Computed values

In the lab, Mo2N (I41/amd) shows a volume of 11.76 Å³/atom (diffraction). We ran SevenNet-0 (machine-learned potential) on Mo2N in P63/mmc, #194 and found that its volume is 12.3 A^3/atom.
We ran PBEsol on Ta3In in P4/mmm (-2.4% biaxial strain in the (100) plane) and found that its volume is 18.0 A^3/atom.
We ran r²SCAN on RbBaSb in P4/nmm and found that its formation energy is -0.96 eV atom⁻¹.
When Zr2MoRh in P4/mmm is calculated with PBEsol, the resistivity ρ at 300 K is 27.4 μΩ cm.
We ran HSE06 on CsScCdCl6 in P312 and found that its calculated band gap Eg is 5.19 eV.
When MgSbAs in I212121 is calculated with optB86b-vdW, the volume is 26.8 A^3/atom.
When Rb4I3BrF4 in Amm2, #38 is calculated with PET-MAD-S 1.6 (machine-learned potential), the shear modulus (VRH average) is 7.49 GPa, the polycrystalline Young's modulus (Hill) is 20.08 GPa, the maximum zone-centre vibrational frequency of the computational cell is 283.8 cm^-1, the RbBrF–RbIF mixing energy (I4/mmm endmembers as reference) is -6.649 meV per atom, the Poisson's ratio (Hill) is 0.340 and the vL (polycrystal) is 2.735 km/s.
When MoWO4 in P-421m is calculated with PBEsol (remark: without LO-TO splitting), the highest optical phonon frequency at Γ is 816 cm^-1.
We ran HSE06 on YRu2Zn2C in P4/mmm, #123 and found that its elastic modulus C33 is 237.3 GPa, its elastic modulus C44 is 63.66 GPa, its Poisson's ratio (Hill) is 0.272, its vL (polycrystal) is 6.022 km/s, its transverse wave speed cT in a polycrystalline solid is 3.373 km/s and its θD from elastic constants is 453.8 K.
We ran HSEsol on NiTe in R3m, #160 (keeping the PdTe lattice) and found that its calculated band gap Eg is 0.00 eV.
When SrRhGe3 in I4mm is calculated with SevenNet-0 (machine-learned potential), the shear modulus (VRH average) is 13.47 GPa, the polycrystalline Young's modulus (Hill) is 38.17 GPa, the elastic modulus C11 is 90.79 GPa, the elastic modulus C12 is 58.98 GPa, the elastic modulus C13 is 75.27 GPa and the elastic modulus C33 is 111.6 GPa.
When ScLaInSn in F-43m, #216 is calculated with BEEF-vdW, the wavenumber of the lowest-lying optical phonon at the Brillouin zone centre (negative if imaginary) is 107.4 cm^-1.